First-principles data

r2SCAN meta-GGA predicts that Ga substituting for Sn (site 1 of 2) in Sn3N4 (P31c) (1 in 12) (remark: doubtful: it includes the strain energy of another functional's geometry) has a substitution energy of 0.47 eV.
DFT (PBEsol) gives the (001) surface of SrRuO3 (Pnma) (5.5 Å film) a mean distance to the nearest neighbour of 2.019 Å, a distance between the film's outermost nuclei of 5.013 Å and a shortest distance between two atoms of 1.856 Å.
PBE+D3(BJ) gives a two-dimensional (2D) nanosheet of Hf<sub>2</sub>ZrSe<sub>3</sub>Te<sub>3</sub> (No. 8) (1-layer slab) a mean distance to the nearest neighbour of 2.739 Å, a height between the outermost atoms of 3.708 Å, a lattice constant a of 3.782 Å and a lattice constant b of 19.95 Å.
DFT (PBEsol) gives TiNb<sub>5</sub>Cr<sub>2</sub>C<sub>4</sub> (No. 6) a volume of 12.5 Å³/atom.
DFT-LDA predicts that C54 TiGe2 (Fddd) has a volume of 15.1 Å³/atom. In experiments on TiGe2 (Fddd), the volume is 15.97 Å³/atom (diffraction).
r2SCAN meta-GGA predicts that B substituting for Cu (site 3 of 3) in CuO (P63mc) (1 in 18) has a density of states within about 0.4 eV of the Fermi level of 0.563 states/eV per atom, a spin polarisation near the Fermi level of -69.29 %, a net spin moment of the cell of 15.85 μB and a largest spin moment on one atom of 0.655 μB.
GFN1-xTB (tight binding) gives Si<sub>7</sub>C (No. 215) a density of states within about 0.4 eV of the Fermi level of 0.214 states/eV per atom, a highest zone-centre vibration of the computed cell of 465.9 cm⁻¹ and an energy of mixing from C and Si in the Fd-3m structure of 172.7 meV/atom.
DFT (PBEsol) gives ordered Sc<sub>0.5</sub>Ga<sub>0.5</sub>N (No. 123) (remark: doubtful: it includes the strain energy of another functional's geometry) an energy of mixing from ScN and GaN in the Fm-3m structure of 94.85 meV/atom.
DFT (PBE) gives a neutral S-on-Se antisite defect in Zn<sub>4</sub>TeSe<sub>2</sub>S (No. 111) (32-atom cell, chemical potentials of the pure elements) (remark: doubtful: it includes the strain energy of another functional's geometry) a formation energy of -0.31 eV.
DFT (PBEsol) gives Co<sub>5</sub>Pd (No. 8) a density of states within about 0.4 eV of the Fermi level of 0.926 states/eV per atom, a spin polarisation near the Fermi level of -62.32 % and a largest spin moment on one atom of 1.788 μB.
revPBE gives the (100) surface of RuIr (C2/m) (17.5 Å film) a density of states within about 0.2 eV of the Fermi level of 1.053 states/eV per atom.
PET-OMAD-S (machine-learned potential) predicts that TiMoN (I-4m2) has a lowest optical phonon at the zone centre (negative if imaginary) of 185.3 cm⁻¹.